DFT results

| compound | space group | functional | remark | enthalpy of formation [eV per atom] | lab value |
|---|---|---|---|---|---|
| PtMoSe2Te2 | P-3m1 | r2SCAN | doubtful: it includes the strain energy of another functional's geometry | -0.27 | - |
| TiZr2S6 | P-31c | MACE-MPA-0 (machine-learned potential) | doubtful: it includes the strain energy of another functional's geometry | -1.41 | - |
| HfPd | P4/nmm | r2SCAN | - | -0.64 | HfPd (Cmcm): formation enthalpy = -134.8 kJ/mol (high-temperature mixing calorimetry at 1400 K) |
| CdAg2SiS3Te | Pc | HSE06 | - | -0.47 | - |